Simulation summary

1. Mg2LiNi3In2 in P-4m2: GGA-PBE a-axis lattice constant 4.422 Å, unit-cell edge length c 6.269 Å, mass density 6.250 g/cm^3, average nearest-neighbour interatomic distance 2.693 Å
2. Cd2PCl, sheet, +1.6% uniaxial strain in its plane, at right angles to a shortest lattice vector: GGA-PBE average nearest-neighbour interatomic distance 2.564 Å, geometric thickness (center to center of the outermost atoms) 3.807 Å, shortest Cl nearest-neighbour distance 2.759 Å, first-shell Cl bond distance (max.) 2.819 Å, resulting in-plane strain in the transverse direction -1.204 %
3. phi-AgIn2 in I4/mcm, (001) biaxial strain, ε = -0.8%: r²SCAN cell volume per atom 22 Å³/atom [measured: unstrained AgIn2 (I4/mcm): volume = 22.17 Å³/atom (diffraction)]
4. MgCd5S3Te3 in Pm: r2SCANh calculated minimum vertical band gap 1.610 eV
5. NiAl7 in C2/m, (001) biaxial strain, ε = -1.5%: EAM (force field) strain-induced change in total energy 3.042 meV/atom, average in-plane stress (σxx + σyy)/2 (tensile > 0) -2.214 GPa
6. W5MoN6 in P-6m2, (0001) biaxial strain, ε = +1.5%: GGA-PBE cell volume per atom 11 Å³/atom
7. fct FePt, at a pressure of 20 GPa: WC mean density of states in a window of roughly ±0.2 eV centred on EF 0.617 states/eV per atom, mean magnitude of the group velocity on the Fermi surface 5.337 10⁵ m/s, degree of spin polarisation around EF -30.15 %, max. atomic spin moment ms 2.857 μ_B [measured: FePt (P4/mmm): ordered moment = 2.8 μB (for Fe, by neutron diffraction, on a bulk sample)]
8. β-NaFeO2-type MgSiN2, uniaxial ε_[100] = +2%, ε⊥ = 0: GGA-PBE me* 0.34 mₑ
9. TlBiMo2O6 in Pmm2: TPSS mean density of states in a window of roughly ±0.2 eV centred on EF 0.281 states/eV per atom
10. ordered AlP0.5Sb0.375As0.125 in R3m, (0001) biaxial strain, ε = -3%: HSE (remark: doubtful: it includes the strain energy of another functional's geometry) strain-induced change in total energy 25.08 meV/atom
11. NiAs-type NiS: r2SCAN+rVV10 mean density of states in a window of roughly ±0.2 eV centred on EF 0.635 states/eV per atom, mean magnitude of the group velocity on the Fermi surface 3.344 10⁵ m/s
12. RhNi2 in P-3m1: GGA-PBE mean density of states in a window of roughly ±0.2 eV centred on EF 1.458 states/eV per atom, mean magnitude of the group velocity on the Fermi surface 2.942 10⁵ m/s, degree of spin polarisation around EF -56.22 %, max. atomic spin moment ms 0.837 μ_B